Calculated properties

* B2 ScAl (space group Pm-3m, cubic): vdW-DF-cx average volume per atom 19 A^3/atom
* chalcopyrite cadmium tin diarsenide (space group I-42d, tetragonal): LAK average volume per atom 30 A^3/atom
* alpha-molybdic anhydride: HSE06 (remark: it relaxed far from the starting structure) average volume per atom 15 A^3/atom [measured: volume 12.69 Å³/atom (diffraction)]
* rock-salt tantalum(IV) carbide (space group Fm-3m, cubic): rev-vdW-DF2 average volume per atom 11 A^3/atom [measured: volume 11.04 Å³/atom (diffraction)]
* α-tristrontium phosphate (space group R-3m, rhombohedral): MS2 average volume per atom 13 A^3/atom [measured: volume 12.76 Å³/atom (diffraction)]
* cubic Laves phase LuAl2 (space group Fd-3m, cubic): HSEsol average volume per atom 19 A^3/atom
* YAu2 (space group I4/mmm, tetragonal): MS2 average volume per atom 20 A^3/atom
* ordered GaSn0.5Ge0.5S3 (space group Fdd2, orthorhombic): vdW-DF2 average volume per atom 27 A^3/atom [measured: volume 23.79 Å³/atom (298 K, diffraction)]
* titanium trisulphide (space group P2_1/m, monoclinic): HSE06 average volume per atom 20 A^3/atom [measured: volume 18.12 Å³/atom (293 K, diffraction)]
* TiB (space group Pnma): r²SCANh average volume per atom 11 A^3/atom [measured: volume 10.67 Å³/atom (diffraction)]
* Li2In2SiS6 (space group Cc, monoclinic): B3LYP average volume per atom 24 A^3/atom [measured: volume 21.87 Å³/atom (296 K, diffraction)]
* lacunar spinel GaV4Se8 (space group F-43m, cubic): vdW-DF3-opt2 average volume per atom 20 A^3/atom [measured: volume 20.02 Å³/atom (diffraction)]